* Y2AlSi2 (Immm): r2SCAN, for the best-conducting or the mean polarisation energy ħω_pl of the lowest plasma resonance (highest-conductivity or mean polarisation) 15.19 eV
* KBr3 (potassium tribromide) (C2/c, monoclinic): r2SCAN+rVV10 net magnetic moment μ 0.00 μ_B/atom
* barium strontium tungsten oxide Ba2SrWO6 (Fm-3m, cubic): r²SCAN E_f -2.97 eV/atom
* scandium zirconium indium nitride ScZrInN (P6_3mc, hexagonal): r²SCAN net magnetic moment μ 0.00 μ_B/atom
* intermetallic LiMgRhSn (F-43m, cubic): linear response in PBEsol electron-phonon coupling strength 0.34
* RuTe2 (Pa-3): r²SCAN E_f -0.39 eV/atom; vs measured: formation enthalpy -121.1 kJ/mol (powder, 298.15 K, Knudsen effusion mass spectrometry at 860-1030 K)
* lithium zinc oxide Li2ZnO2 (P-4m2, tetragonal): r2SCAN+D4 V/N 9.3 Å³/atom
* potassium tin bismuth arsenide K2Sn2BiAs (Pmn2_1, orthorhombic): HSE06 E_f -0.35 eV/atom